First-principles data

Formula & Space group & experiment & Method & Volume [Å³/atom] \\
\hline
cubic MnNiRhAl & F-43m, no. 216 & - & r2SCAN meta-GGA & 12.9 \\
orthorhombic Co$_{3}$Au$_{2}$Ga$_{8}$ & Cmmm, no. 65 & - & r2SCAN meta-GGA & 15.5 \\
monoclinic CsTl$_{3}$U$_{2}$Te$_{6}$ & C2/m, no. 12 & - & r2SCAN+rVV10 & 38.1 \\
ZrIrAl & Pnma & - & r2SCAN meta-GGA & 17.3 \\
C6H11NO2 & P21/c & volume = 8.26 Å³/atom (293 K, diffraction) & r2SCAN+rVV10 & 7.6 \\
rhombohedral MnSc$_{2}$ZrS$_{6}$ & R3, no. 146 & - & r2SCAN meta-GGA & 21.0 \\
tetragonal Na$_{2}$ThPuF$_{8}$ & I-4m2, no. 119 & - & r2SCAN meta-GGA & 14.9 \\
orthorhombic Y$_{4}$Sb$_{3}$Te & Pmmm, no. 47 & - & r2SCAN+rVV10 & 29.4 \\
SrMgZnSi2 & I-4m2 & - & r2SCAN meta-GGA & 20.6 \\
monoclinic La$_{2}$RhAg & P2$_{1}$/m, no. 11 & - & r2SCAN meta-GGA & 26.6 \\
trigonal Y$_{3}$Zn$_{2}$Al & P-3m1, no. 164 & - & r2SCAN meta-GGA & 23.0 \\
monoclinic Rb$_{4}$Ge$_{3}$B$_{6}$O$_{17}$ & Cc, no. 9 & volume = 13.53 Å³/atom (293 K, diffraction) & r2SCAN meta-GGA & 13.6 \\